1. SnSi7C4Ge4 (P3m1), at 20 GPa: GFN1-xTB (tight binding) (remark: doubtful: the cells may differ in a second way, such as a distortion that only some of them made, so their differences needn't come from the stated change) mean density of states in a window of roughly ±0.4 eV centred on EF 0.231 states/eV per atom
2. FeGa3 intermetallic (P4_2/mnm), +2% biaxial strain in the (001) plane: DFT-PBE (remark: doubtful) effective mass of electrons 1.14 m_e
3. Na2Al2SiAs (P4mm): PET-OMat-S (machine-learned potential) elastic constant C44 17.08 GPa
4. wurtzite CdS (P63mc): MACE-MPA-0+D3(BJ) (machine-learned potential) average volume per atom 25.3 Å³/atom [expt.: volume 25.12 Å³/atom (diffraction)]
5. TaSbO5 (Pm): DFT (LDA) Debye temperature from elastic constants 452.2 K
6. CdZnSe2 (P3m1): PBE+D3(BJ) bulk modulus 58 GPa
7. ZnGa2SiO6 (I4/m): MACE-MPA-0 (machine-learned potential) ΔHf -1.68 eV per atom
8. defect chalcopyrite ZnGa2Se4, +3% biaxial strain in the (001) plane, other dimensions held: DFT-PBE (remark: doubtful) average high-frequency dielectric constant 7.565, long-wavelength refractive index n∞ averaged over polarisation directions 2.750
9. Ti4GaC2Bi (P-6m2), +0.75% uniaxial strain along [0001]: RPBE average volume per atom 15.4 Å³/atom
10. defect chalcopyrite HgGa2S4 (I-4), +1.5% biaxial strain in the (001) plane: DFT-PBEsol εzz (z normal to the (001) plane) -1.725 %
11. BaSrNiBiO6 (F-43m): DFT-PBEsol cell parameter a 8.077 Å, D_calc 7.421 g/cm^3, mean NN distance 2.122 Å
12. Ge5SiN8 (I-4): DFT-PBE lowest ω_opt(Γ) (< 0 if imaginary) 153.5 cm^-1, average high-frequency dielectric constant 5.668, long-wavelength refractive index n∞ averaged over polarisation directions 2.381, optical birefringence (extraordinary minus ordinary) -0.005